| Crystal | Symmetry | Case | Functional | Remark | Result | experiment |
|---|---|---|---|---|---|---|
| PrRu₄P₁₂ | Im3̄ | - | revPBE+D3 | - | shear modulus of a randomly oriented polycrystal 109 GPa; polycrystalline elastic modulus E 273 GPa; Poisson's ratio of a randomly oriented polycrystal 0.256; second-order elastic constant C11 331 GPa; second-order elastic constant C12 114 GPa; second-order elastic constant C13 114 GPa | - |
| D024 ZrPd₃ | - | - | OFR2 | - | heat of formation -0.85 eV atom⁻¹ | formation enthalpy = -338 kJ/mol, or -0.875 eV per atom |
| tetragonal Mn2B | I4/mcm | - | DFT (PBEsol) | - | heat of formation -0.44 eV atom⁻¹ | formation enthalpy = -91.6 kJ/mol (tetragonal, 298 K) |
| CsSnI₃ | Pnma | - | vdW-DF2 | it relaxed far from the starting structure | cell parameter a 9.276 Å; unit-cell parameter b 12.745 Å; cell parameter along the c axis 8.591 Å | a = 10.35, b = 4.763, c = 17.684 Å (300 K, X-ray diffraction, on the paper's own axes) |
| Ba5(BO3)3F | Pnma | - | HSEsol | - | average volume per atom 15.8 A^3/atom | volume = 16.12 Å³/atom (293 K, diffraction) |
| LiIO3 | P63 | - | DFT (PBE) | of the electrons alone, at long wavelengths | refractive index 1.90; optical anisotropy Δn 0.141 | refractive index = 1.86 (single crystal), size of the birefringence = 0.15 (α, single crystal, approximate, no - ne) |
| Bi₁₂GeO₂₀ | I23 | with r2SCAN cell and atomic positions | r2SCAN with spin-orbit coupling, by independent particles and with the shift to HSE06's gap, where absorption reaches 1 per μm | by direct transitions alone, 0.24 eV above the indirect gap | calculated opt. band gap 3.54 eV | band gap = 3.25 eV (photoconductivity) |
| X2-Y₂SiO₅ | C2/c | - | PBE+D3 | - | calculated direct band gap 4.95 eV | optical gap = 6.69 eV (8 K) |